Simulation summary

When BaAuSb (P6₃/mmc) is calculated with r2SCAN+rVV10, the G is 31.5 GPa, the modulus of elasticity is 78.8 GPa, the Poisson's ratio ν is 0.25, the theoretical density is 8.24 g/cm3, the inverse volume compressibility is 49.7 GPa and the universal anisotropy index A^U is 0.33.
We ran r2SCAN on Cu2GaBS4 (I-4) and found that its G is 50.2 GPa, its modulus of elasticity is 129 GPa, its Poisson's ratio ν is 0.29, its theoretical density is 4.29 g/cm3, its inverse volume compressibility is 101 GPa and its universal anisotropy index A^U is 0.59.
We ran r2SCAN+U on perovskite TlCoF₃ and found that its G is 35.2 GPa, its modulus of elasticity is 92.9 GPa, its Poisson's ratio ν is 0.32, its theoretical density is 7.52 g/cm3, its inverse volume compressibility is 85.3 GPa and its universal anisotropy index A^U is 0.02.
When Y₄Ni₃Ge (Pmm2) is calculated with r2SCAN, the G is 24.9 GPa, the modulus of elasticity is 67.7 GPa, the Poisson's ratio ν is 0.36, the theoretical density is 5.99 g/cm3, the inverse volume compressibility is 79.7 GPa and the universal anisotropy index A^U is 0.55.
In experiments on TeI (C2/m), the density is 5.56 g/cm³ (β, single crystal). We ran r2SCAN+rVV10 on beta-TeI (C2/m) and found that its G is 8.6 GPa, its modulus of elasticity is 21.7 GPa, its Poisson's ratio ν is 0.26, its theoretical density is 5.46 g/cm3, its inverse volume compressibility is 14.4 GPa and its universal anisotropy index A^U is 2.4.
We ran r2SCAN on perovskite BaHfS₃ and found that its G is 39.1 GPa, its modulus of elasticity is 101 GPa, its Poisson's ratio ν is 0.29, its theoretical density is 5.55 g/cm3, its inverse volume compressibility is 79.7 GPa and its universal anisotropy index A^U is 0.20.
We ran r2SCAN on MgCu (Pm-3m) and found that its G is 41.8 GPa, its modulus of elasticity is 106 GPa, its Poisson's ratio ν is 0.27, its theoretical density is 4.81 g/cm3, its inverse volume compressibility is 77.0 GPa and its universal anisotropy index A^U is 2.3.
We ran r2SCAN+rVV10 on InBi₂ (P6/mmm) and found that its G is 7.7 GPa, its modulus of elasticity is 21.8 GPa, its Poisson's ratio ν is 0.42, its theoretical density is 9.67 g/cm3, its inverse volume compressibility is 48.3 GPa and its universal anisotropy index A^U is 8.4.
When Hf2WGa2 (P4/mbm) is calculated with r2SCAN, the G is 101 GPa, the modulus of elasticity is 252 GPa, the Poisson's ratio ν is 0.25, the theoretical density is 13 g/cm3, the inverse volume compressibility is 164 GPa and the universal anisotropy index A^U is 0.35.
When Mg₃Zr₂NbN₆ (C2/m) is calculated with r2SCAN, the G is 142 GPa, the modulus of elasticity is 345 GPa, the Poisson's ratio ν is 0.21, the theoretical density is 5.39 g/cm3, the inverse volume compressibility is 199 GPa and the universal anisotropy index A^U is 0.39.
We ran r2SCAN on SrLaZn₂ (P4/mmm) and found that its G is 23.4 GPa, its modulus of elasticity is 58.1 GPa, its Poisson's ratio ν is 0.24, its theoretical density is 5.32 g/cm3, its inverse volume compressibility is 36.9 GPa and its universal anisotropy index A^U is 0.15.
We ran r2SCAN+rVV10 on Y₃SbAs₂ (Immm) and found that its G is 51.0 GPa, its modulus of elasticity is 125 GPa, its Poisson's ratio ν is 0.23, its theoretical density is 5.70 g/cm3, its inverse volume compressibility is 76.2 GPa and its universal anisotropy index A^U is 0.69.
We ran r2SCAN on La₂Ni₄PtGe₃ (P-4m2) and found that its G is 35.1 GPa, its modulus of elasticity is 96.4 GPa, its Poisson's ratio ν is 0.37, its theoretical density is 8.94 g/cm3, its inverse volume compressibility is 127 GPa and its universal anisotropy index A^U is 0.58.
When Ba₂AgSn₃ (Fmmm) is calculated with r2SCAN, the G is 25.2 GPa, the modulus of elasticity is 62.2 GPa, the Poisson's ratio ν is 0.24, the theoretical density is 5.99 g/cm3, the inverse volume compressibility is 36.9 GPa and the universal anisotropy index A^U is 0.36.
We ran r2SCAN on Nb2MnFe (Fm-3m) and found that its G is 76.7 GPa, its modulus of elasticity is 205 GPa, its Poisson's ratio ν is 0.34, its theoretical density is 8.57 g/cm3, its inverse volume compressibility is 209 GPa and its universal anisotropy index A^U is 0.14.
As measured, Bi (R-3m) has a shear modulus of 12 GPa (cast), a Young's modulus of 32 GPa (in tension), a Poisson's ratio of 0.33 (α-As type), a density of 9.8 g/cm³ (A7, 293 K) and a bulk modulus of 34.23 GPa (single crystal, 4.2 K, from ultrasonic pulse-echo elastic constants). When Bi-I is calculated with r2SCAN+rVV10, the G is 17.2 GPa, the modulus of elasticity is 44.3 GPa, the Poisson's ratio ν is 0.29, the theoretical density is 9.77 g/cm3, the inverse volume compressibility is 31.6 GPa and the universal anisotropy index A^U is 2.3.